Experimentally, CaCO3 (R-3c) has a volume of 12.25 Å³/atom (diffraction). Calculations on CaCO3 (space group Imm2) with rMS-RPBEl yield a volume of 12.8 Å³ per atom.
Calculations on monoclinic Cu2ZnSiS2Te2 (space group C2) (+1.5% biaxial strain in the (001) plane) with HSE yield a lowest optical phonon at the zone centre (negative if imaginary) of 66.93 cm⁻¹.
In experiments on SiS2 (I-42d) at ambient pressure, the volume is 21.34 Å³/atom (diffraction). With r²SCAN+D3(BJ)-ATM, we obtain for trigonal SiS2 (space group P3_221) (at 4.5 GPa) a volume of 19.3 Å³ per atom.
Experiment gives Cu2InGaTe4 (alloy, I-42d) a band gap of 1.27 eV (film, optical absorption). Calculations on Cu2InGaTe4 (space group I-42m) (+1.5% biaxial strain in the (001) plane, other dimensions held) with r²SCAN0 yield a calculated smallest direct gap of 1.456 eV.
Calculations on monoclinic ordered Ta3ZnGa0.5Al1.5 (space group C2) with SevenNet-0 (machine-learned potential) yield a bulk modulus of 148 GPa.
With r²SCAN+rVV10, we obtain for hexagonal Hf2N2Te (space group P6_3/mmc) a density of states within about 0.2 eV of the Fermi level of 0.074 states/eV per atom.
With HLE17, we obtain for cubic ordered BaZr0.5Ti0.5S3 (space group Fm-3m) (remark: doubtful) a mean electron mass of 0.32 electron masses.
With r²SCAN, we obtain for cubic MgYZnGa (space group F-43m) (on the lattice of MgYAuGa) a lowest optical phonon at the zone centre (negative if imaginary) of 119.5 cm⁻¹, an electron-phonon coupling constant λ of 0.296 and an electrons' mean free path at 300 K of 12.71 nm.